We ran DFT (r2SCAN) on Cs<sub>2</sub>Na<sub>2</sub>Mg<sub>4</sub>Sb<sub>3</sub>As [I4mm] and found that its elastic stiffness coefficient c<sub>13</sub> is 10.32 GPa, its elastic stiffness coefficient c<sub>33</sub> is 21.73 GPa, its elastic stiffness coefficient c<sub>44</sub> is 3.03 GPa, its VRH Poisson's ratio is 0.298, its longitudinal acoustic velocity (polycrystalline average) is 2.917 km/s and its polycrystalline transverse sound velocity is 1.566 km/s.
When MgSc<sub>2</sub>SiN<sub>4</sub> [I-42m] is calculated with DFT (PBEsol), the elastic stiffness coefficient c<sub>13</sub> is 139.8 GPa, the elastic stiffness coefficient c<sub>33</sub> is 180.4 GPa, the elastic stiffness coefficient c<sub>44</sub> is 77.02 GPa, the VRH Poisson's ratio is 0.346, the longitudinal acoustic velocity (polycrystalline average) is 8.307 km/s and the polycrystalline transverse sound velocity is 4.027 km/s.
We ran DFT (r2SCAN) on FrRb<sub>2</sub>Ag<sub>3</sub>Sb<sub>2</sub> [R-3m] and found that its elastic stiffness coefficient c<sub>13</sub> is 14.11 GPa, its elastic stiffness coefficient c<sub>33</sub> is 32.90 GPa, its elastic stiffness coefficient c<sub>44</sub> is 12.95 GPa, its VRH Poisson's ratio is 0.286, its longitudinal acoustic velocity (polycrystalline average) is 2.389 km/s and its polycrystalline transverse sound velocity is 1.308 km/s.
We ran DFT (r2SCAN) on Gd<sub>3</sub>O<sub>2</sub>F<sub>4</sub> [I4/mmm] and found that its elastic stiffness coefficient c<sub>13</sub> is 102.3 GPa, its elastic stiffness coefficient c<sub>33</sub> is 295.7 GPa, its elastic stiffness coefficient c<sub>44</sub> is 79.04 GPa, its maximum atom-resolved spin moment is 7.133 Bohr magnetons, its VRH Poisson's ratio is 0.280 and its longitudinal acoustic velocity (polycrystalline average) is 5.281 km/s.
We ran DFT (r2SCAN) on LaMnAl<sub>6</sub> [P4/mmm] and found that its elastic stiffness coefficient c<sub>13</sub> is 58.99 GPa, its elastic stiffness coefficient c<sub>33</sub> is 121.3 GPa, its elastic stiffness coefficient c<sub>44</sub> is 41.96 GPa, its maximum atom-resolved spin moment is 3.055 Bohr magnetons, its orbital moment m<sub>orb</sub> of the most strongly magnetic element is 0.006 Bohr magnetons and its VRH Poisson's ratio is 0.269.
When Hf<sub>2</sub>FeCu [P4/mmm] is calculated with hybrid DFT (HSE06), the elastic stiffness coefficient c<sub>13</sub> is 111.5 GPa, the elastic stiffness coefficient c<sub>33</sub> is 232.5 GPa, the elastic stiffness coefficient c<sub>44</sub> is 85.03 GPa, the VRH Poisson's ratio is 0.275, the longitudinal acoustic velocity (polycrystalline average) is 4.623 km/s and the polycrystalline transverse sound velocity is 2.576 km/s.
We ran vdW-DF3-opt2 on hexagonal magnesium diboride and found that its elastic stiffness coefficient c<sub>13</sub> is 32.37 GPa, its elastic stiffness coefficient c<sub>33</sub> is 269.4 GPa, its elastic stiffness coefficient c<sub>44</sub> is 74.73 GPa, its VRH Poisson's ratio is 0.176, its longitudinal acoustic velocity (polycrystalline average) is 10.85 km/s and its polycrystalline transverse sound velocity is 6.803 km/s. Experiment gives MgB2 (P6/mmm) a Poisson's ratio of 0.183 (ceramic, resonant ultrasound spectroscopy).
When MgGe2 [R-3m] is calculated with DFT (r2SCAN), the elastic stiffness coefficient c<sub>13</sub> is 37.42 GPa, the elastic stiffness coefficient c<sub>33</sub> is 99.93 GPa, the elastic stiffness coefficient c<sub>44</sub> is 24.57 GPa, the VRH Poisson's ratio is 0.271, the longitudinal acoustic velocity (polycrystalline average) is 4.769 km/s and the polycrystalline transverse sound velocity is 2.675 km/s.
We ran DFT (PBEsol) on SrMnZnAs [P4/nmm] and found that its elastic stiffness coefficient c<sub>13</sub> is 36.92 GPa, its elastic stiffness coefficient c<sub>33</sub> is 85.91 GPa, its elastic stiffness coefficient c<sub>44</sub> is 10.04 GPa, its maximum atom-resolved spin moment is 1.811 Bohr magnetons, its VRH Poisson's ratio is 0.344 and its longitudinal acoustic velocity (polycrystalline average) is 3.853 km/s.
We ran hybrid DFT (HSE06) on Fe₂PtNiN [No. 123] (at 10 GPa) (remark: doubtful: the cells may be in different spin or electronic states, so their differences needn't come from the stated change) and found that its elastic stiffness coefficient c<sub>13</sub> is 140.5 GPa, its elastic stiffness coefficient c<sub>33</sub> is 431.2 GPa, its elastic stiffness coefficient c<sub>44</sub> is 105.9 GPa and its maximum atom-resolved spin moment is 3.224 Bohr magnetons.
We ran DFT (r2SCAN) on KHBr<sub>2</sub> [R-3m] and found that its elastic stiffness coefficient c<sub>13</sub> is 9.85 GPa, its elastic stiffness coefficient c<sub>33</sub> is 22.87 GPa, its elastic stiffness coefficient c<sub>44</sub> is 0.70 GPa, its VRH Poisson's ratio is 0.445, its longitudinal acoustic velocity (polycrystalline average) is 2.294 km/s and its polycrystalline transverse sound velocity is 0.725 km/s.
When TiCoNi2Ge2 [P4mm] (on the lattice of TiPdNi2Ge2) is calculated with DFT (r2SCAN), the elastic stiffness coefficient c<sub>13</sub> is 105.7 GPa, the elastic stiffness coefficient c<sub>33</sub> is 229.0 GPa, the elastic stiffness coefficient c<sub>44</sub> is 42.90 GPa, the maximum atom-resolved spin moment is 1.993 Bohr magnetons, the VRH Poisson's ratio is 0.320 and the longitudinal acoustic velocity (polycrystalline average) is 5.220 km/s.